Calculated properties

According to MACE-MPA-0 (machine-learned potential), Cu5Ru3Ti8 [No. 99] has a ΔE_f of -0.2 eV/atom.

At the SOGGA level, δ-MoN [P63mc] (at 10 GPa) shows an electronic density of states near the Fermi level (within about 0.4 eV) of 0.389 states/eV per atom.

At the r2SCAN level, PtNb7 [No. 139] shows a volumetric mass density of 10.01 g/cm³, a mean NN distance of 2.812 Å, a lattice constant a of 4.619 Å, a c lattice constant of 13.14 Å and a mean first-shell distance ⟨R⟩ for the Nb site of 2.986 Å.

At the SevenNet-l3i5 (machine-learned potential) level, Zn3Hg2MgTe6 [No. 156] shows a ΔE_f of -0.4 eV/atom.

According to PET-MAD-S 1.6+D3(BJ) (machine-learned potential), AtIBr2 [No. 36] (remark: doubtful: it relaxed to a cell whose proportions differ from the given one's by over 8%) has a volume per atom of 42 Å³/atom.

According to BLYP, indium(II) sulfide (InS) [No. 58] (+4.5% shear strain between [010] and [001]) has an electron effective mass m* of 0.34 m_0. Experiment gives unstrained InS (orthorhombic, Pnnm) an electron mass of 0.4 m_e.

According to r2SCAN, SnCd4Se5 [No. 82] has a volume per atom of 31 Å³/atom.

At the r2SCAN level, MgB2Te4 [No. 87] shows an isotropic shear modulus μ (Hill approximation) of 16.95 GPa, a Hill-averaged Young's modulus of 42.05 GPa, an elastic stiffness constant C11 of 41.78 GPa, an elastic stiffness constant C12 of 16.35 GPa, an elastic stiffness constant C13 of 7.14 GPa and an elastic stiffness constant C33 of 113.4 GPa.

According to LDA, CdNi2Sc [No. 225] has a volume per atom of 14 Å³/atom.

According to LDA, Ru2CaBa3O9 [No. 164] (remark: doubtful: it includes the strain energy of another functional's geometry) has a ΔE_f of -2.4 eV/atom.

According to r2SCAN, PbMg2Cl6 [No. 162] (-1.5% biaxial strain in the (0001) plane) has an electron effective mass m* of 0.88 m_0.

According to MACE-MPA-0 (machine-learned potential), Ni2PtSi [No. 119] has an elastic stiffness constant C44 of 68.32 GPa and a ν (Hill average) of 0.412.

At the HSE06 level, Sb5B2P5As2 [Imm2] (on the lattice of In5B2P5As2) shows a calculated E_g of 0.0 eV.

According to HSE06@PBE, mercurous sulphate (Hg2SO4) [No. 13] (+2.4% biaxial strain in the (001) plane) has a calculated E_g of 2.9 eV.

According to r2SCAN, CrCoCl6 [No. 148] has a spectral reflectance at 589 nm of 20.16 %, a refractive index at 589 nm of 2.491, a k at 589 nm of 0.541, a refractive index at 193 nm of 1.274 and a k at 193 nm of 0.436.

At the rev-vdW-DF2+U level, C10H24Cu2N4O8 [No. 2] (at 2 GPa) (remark: not the ground state) shows a magnetization M of 0.0 Bohr magnetons per atom.

According to LDA, AlPtNiRu [No. 216] (remark: doubtful: it includes the strain energy of another functional's geometry) has a ΔE_f of -0.2 eV/atom.

At the HSE06+D3(BJ) level, C12H10Cl2ZnN2O4 [No. 2] (on the lattice of C12H10Cl2HgN2O4) (remark: doubtful) shows an electron effective mass m* of 3.48 m_0.

According to r2SCAN, Y2CoIr2Ni [C2/m] has a ΔE_f of -0.6 eV/atom.

According to r2SCAN, Ni2Mn [No. 8] has a ΔE_f of -0.2 eV/atom.

According to BEEF-vdW, WMo3S4Te4 [P-6m2] (+1.5% shear strain between [11-20] and [1-100]) has an E_strain of 0.316 meV/atom and a shear stress component of 0.572 GPa.

At the PBEsol0 level, La2MgSiO6 [No. 148] (-2.4% biaxial strain in the (0001) plane) shows a calculated E_g of 6.0 eV.

According to PBEsol+D3(BJ), CCl2F2 [Fdd2] (remark: doubtful: it includes the strain energy of another functional's geometry) has a ΔE_f of -1.1 eV/atom.

At the MVS level, Sr4SeTe3 [No. 65] (+2.4% uniaxial strain along [100]) (remark: doubtful) shows an electron effective mass m* of 0.37 m_0.

At the r2SCAN-L level, InAu2Zr3 [No. 123] (+2% uniaxial strain along [001]) (remark: doubtful) shows an E_strain of 1.581 meV/atom.

At the PBEsol level, InMo3O9 [No. 183] shows a volume per atom of 14 Å³/atom.

According to r2SCAN+rVV10, In [I4/mmm] has a volume per atom of 26 Å³/atom. Measurements on it find a volume of 25.49 Å³/atom (diffraction).

According to r2SCAN+D3(BJ), C3H20N4O10 [No. 42] (at 1 GPa) (remark: without LO-TO splitting) has a highest Γ-point phonon frequency of 3543 cm^-1.

According to TPSS, Mg5S4Te [I-4] has a calculated min. direct gap of 3.155 eV.

According to r2SCAN, AlGaY4N6 [No. 12] has an electron effective mass m* of 0.35 m_0.

At the SCAN+rVV10 level, PbSiN2 [No. 122] shows a calculated E_g of 0.4 eV.

At the PBEsol level, Mo2Rh3 [I4/mmm] shows an electronic density of states near the Fermi level (within about 0.2 eV) of 1.180 states/eV per atom.